DFT results

Calculations on hexagonal ordered Si₀.₅Sn₀.₅ (P6₃mc, No. 186) (started as P63mc (form 1)) with GFN1-xTB (tight binding) yield a mean atomic volume of 27.5 Å3/atom.
With PW91, we obtain for orthorhombic CdPbSeTe (Pmm2, No. 25) a lowest optical phonon frequency at Γ (imaginary shown as negative) of 29.32 cm^-1.
With PBEsol, we obtain for hexagonal Ni₄HgGe (P-6m2, No. 187) a theoretical bandgap energy of 0.00 eV.
Calculations on trigonal Ge₂SbGaTe₅ (P3m1, No. 156) (P3m1 order with 10% unlike pairs) with rev-vdW-DF2 yield a ΔEf of -0.11 eV atom⁻¹.
With revPBE, we obtain for NaLiTaNbO6 (R3) a theoretical bandgap energy of 3.13 eV.
With PBEsol, we obtain for orthorhombic PdNi₃Si₈ (Cmmm, No. 65) a ΔEf of -0.39 eV atom⁻¹.
Calculations on rhombohedral ordered Zn₀.₅Cd₀.₅Ge₀.₅Si₀.₅O₃ (R3, No. 146) (+2% uniaxial strain along [0001]) with PET-OMat-S (machine-learned potential) yield an E_strained − E_unstrained of 0.673 meV per atom and a tension-positive uniaxial stress of 0.230 GPa.
With PBEsol, we obtain for hexagonal Zr₆MnTe₂ (P-62m, No. 189) a near-Fermi-level density of states (DOS, window half-width ≈ 0.2 eV) of 0.928 states/eV per atom, a spin polarisation near the Fermi level of -11.28 % and a largest local spin magnetic moment μ_spin of 0.774 μB.
Calculations on hexagonal La₂Ni₂I (P-6m2, No. 187) (-1.5% biaxial strain in the (11-20) plane) with PBEsol yield a near-Fermi-level density of states (DOS, window half-width ≈ 0.2 eV) of 0.935 states/eV per atom and an E_strained − E_unstrained of 2.510 meV per atom.
Calculations on trigonal TaWMoS₆ (P3m1, No. 156) (-1.5% biaxial strain in the (0001) plane) with LDA yield a near-Fermi-level density of states (DOS, window half-width ≈ 0.2 eV) of 0.263 states/eV per atom.
Calculations on Fe4SnSi3 (R3) with PBE yield a net spin moment of 0.50 Bohr magnetons per atom.
Calculations on orthorhombic ZrV₄N₅ (Immm, No. 71) (+2.4% uniaxial strain along [100]) with r²SCAN yield an a-axis length of 3.061 Å, a b-axis length of 4.204 Å, a unit-cell parameter c of 14.82 Å, a ρ of 6.353 g/cm^3, a mean nearest-neighbor separation of 2.052 Å and a shortest N nearest-neighbour distance of 2.022 Å.
With MACE-MPA-0 (machine-learned potential), we obtain for tetragonal Ni₄MnCu₃ (I4/mmm, No. 139) (+1.5% biaxial strain in the (001) plane, other dimensions held) an E_strained − E_unstrained of 5.425 meV per atom and a ⟨σ∥⟩ (tension positive) of 4.804 GPa.
With PET-OMAD-S (machine-learned potential), we obtain for rock-salt LaP (Fm-3m) (-1.5% biaxial strain in the (001) plane) a mean atomic volume of 26.3 Å3/atom. When unstrained LaP (Fm-3m) is measured, the volume is 27.34 Å³/atom (diffraction).
Calculations on monoclinic LiRh₃Ni₂O₈ (Cm, No. 8) with r²SCAN yield a largest local spin magnetic moment μ_spin of 1.670 μB.
Calculations on triclinic Hf₂ZrSi₃O₁₂ (P1, No. 1) with SevenNet-l3i5+D3(BJ) (machine-learned potential) (remark: without LO-TO splitting) yield an ω_max(Γ) of 1052 cm^-1.
With rVV10, we obtain for trigonal ordered Hf₀.₆Zr₀.₄S₀.₆Se₁.₄ (P3m1, No. 156) (-0.75% biaxial strain in the (0001) plane) an E_strained − E_unstrained of 1.171 meV per atom and a ⟨σ∥⟩ (tension positive) of -1.033 GPa.
With r²SCAN, we obtain for rhombohedral ordered In₀.₅Ga₀.₂₅Al₀.₂₅Sb (R3m, No. 160) (-1.5% uniaxial strain along [11-20]) (remark: doubtful: the gap is so narrow that the bands may be crossed or inverted) a theoretical direct band gap of 0.025 eV.
Calculations on cubic Mg₃P₂ (Pn-3m, No. 224) with PBE+D3 yield a mean atomic volume of 21.0 Å3/atom. Measurements on it find a volume of 20.75 Å³/atom (diffraction).
Calculations on trigonal Y₂Mn₁₂As₇ (P-3, No. 147) with PBE yield a largest local spin magnetic moment μ_spin of 2.790 μB.
Calculations on tetragonal ScIrSi₃ (I4mm, No. 107) (on the lattice of LaIrSi3) with PBEsol yield a c-axis resistivity scaling figure of merit (ρ0λ) of 19.72 10⁻¹⁶ Ω m².
Calculations on orthorhombic Cu₂ScGaO₄ (Imm2, No. 44) with r²SCAN (remark: doubtful) yield a harmonic mean of the directional hole effective masses of 3.514 mₑ.
Calculations on orthorhombic Ga₂AlP₃ (Cmc2₁, No. 36) (Cmc21 order with 44% unlike pairs) with PBEsol yield an a-axis length of 3.843 Å, a b-axis length of 19.95 Å, a unit-cell parameter c of 6.326 Å, a ρ of 3.552 g/cm^3 and a mean nearest-neighbor separation of 2.354 Å.
Calculations on rhombohedral LiF₂H (R-3m, No. 166) (-1% biaxial strain in the (0001) plane) with SCAN yield a mean atomic volume of 8.0 Å3/atom.
With LDA, we obtain for trigonal SrMn₂P₂ (P-3m1, No. 164) a near-Fermi-level density of states (DOS, window half-width ≈ 0.2 eV) of 0.845 states/eV per atom, a spin polarisation near the Fermi level of -15.78 % and a largest local spin magnetic moment μ_spin of 1.210 μB.
Calculations on cubic AlP (-1.6% biaxial strain in the (001) plane) with GFN1-xTB (tight binding) yield a mean atomic volume of 21.1 Å3/atom.
With PET-OMat-S (machine-learned potential), we obtain for Fe3Ge (Pm-3m) a mean atomic volume of 12.0 Å3/atom. Experimentally, Fe3Ge (P63/mmc) has a volume of 12.21 Å³/atom (diffraction).
Calculations on cubic Co₄Ti₃Al (Im-3m, No. 229) with PBEsol yield a ΔEf of -0.49 eV atom⁻¹.
With PBE+D3(BJ), we obtain for orthorhombic In₂GaAs₃ (Imm2, No. 44) (+1% biaxial strain in the (001) plane) a mean atomic volume of 26.8 Å3/atom.
With PBEsol, we obtain for KNbO3 (Pm-3m) (+2.25% biaxial strain in the (001) plane, other dimensions held) a lowest optical phonon frequency at Γ (imaginary shown as negative) of -299.8 cm^-1, a relative permittivity εr (electronic contribution, averaged over directions) of 6.728, a direction-averaged n(0) of 2.594 and a birefringence Δn (ne − no) of -0.025. In experiments on unstrained KNbO3 (Amm2), the refractive index is 2.33 (at 633 nm). In experiments on unstrained KNbO3 (Pm-3m), the electronic permittivity is 4.69. In experiments on unstrained KNbO3 (orthorhombic, Amm2), the size of the birefringence is 0.1323 (single crystal, at 1064 nm).
Calculations on cubic HfCo (Pm-3m, No. 221) (on the lattice of TiCo) with r²SCAN yield a near-Fermi-level density of states (DOS, window half-width ≈ 0.2 eV) of 0.433 states/eV per atom, an average band velocity magnitude at EF of 6.387 10⁵ m/s and a largest local spin magnetic moment μ_spin of 1.137 μB.
Calculations on monoclinic Sn₅ZnO₆ (Cm, No. 8) with LDA yield a CBM effective mass of 0.61 mₑ.